compound	symmetry	system	theory	mean atomic volume [A^3/atom]	experiment
cubic intermetallic HfRuCoZn	F$\bar{4}$3m	-	r2SCAN	14.2	-
rhombohedral silver rhodium sulfide AgRhS$_2$	R$\bar{3}$m	-	PBEsol	18.8	-
monoclinic intermetallic Ta$_8$ZrNb$_3$	C2/m	-	r2SCAN	18.4	-
orthorhombic mercury cadmium telluride HgCd$_3$Te$_4$	Amm2	-	PET-OMat-S (machine-learned potential)	36.5	-
hexagonal tungsten niobium germanide WNbGe$_2$	P$\bar{6}$m2	-	r2SCAN	16.5	-
cubic strontium hexafluorozirconate	Fm$\bar{3}$m	-	SG4	21.8	-
tetragonal intermetallic V$_7$Cr	I4/mmm	-	OFR2	12.8	-
tetragonal intermetallic Ca$_3$Zn$_2$Ga	P4/mmm	biaxially strained by -1% in the (100) plane	PBEsol	23.3	-
monoclinic GeSi$_3$	Cc	[100] axis strained uniaxially by +3%	GFN1-xTB (tight binding)	21.1	-
tetragonal MgCdGe$_2$As$_4$	I$\bar{4}$	[100] axis strained uniaxially by +2%	PBE0	25.1	-
cubic intermetallic YZrIn$_2$	Fm$\bar{3}$m	-	TM	23.6	-
Ca2CuO3	Immm	-3% uniaxial strain along [100]	PBEsol	11.9	unstrained Ca2CuO3 (Immm): volume 12.56 Å³/atom (diffraction)